formula  symmetry  functional  result  lab value
monoclinic Sn₅Cu₆  C2/c  r²SCAN0  isotropic shear modulus 55.6 GPa; isotropic Young's modulus 139 GPa; isotropic Poisson's ratio 0.254; elastic constant C11 170 GPa; elastic constant C12 60.0 GPa; elastic constant C13 54.5 GPa  shear modulus = 32.68 GPa (293 K, from Young's modulus and Poisson's ratio measured in compression), Young's modulus = 94.4 GPa (ultrasonic pulse-echo), Poisson's ratio = 0.31 (ultrasonic pulse-echo)
zircon-type LuPO4  I41/amd  DFT-LDA  isotropic shear modulus 77.9 GPa; isotropic Young's modulus 204 GPa; isotropic Poisson's ratio 0.307; elastic constant C11 332 GPa; elastic constant C12 40.3 GPa; elastic constant C13 115 GPa  shear modulus = 73.3 GPa (Hill average of elastic constants measured by Brillouin scattering), Young's modulus = 192.1 GPa (Hill average of elastic constants measured by Brillouin scattering), Poisson's ratio = 0.31 (Hill average of elastic constants measured by Brillouin scattering), C11 = 320 GPa (Brillouin scattering), C12 = 36 GPa (Brillouin scattering), C13 = 115 GPa (Brillouin scattering)
BiAgCs₂Cl₆ double perovskite  -  PBE+D3  energy of formation -1.48 eV per atom  -
hexagonal MnHoO₃  P6₃cm  vdW-DF2  energy of formation -3.03 eV per atom  -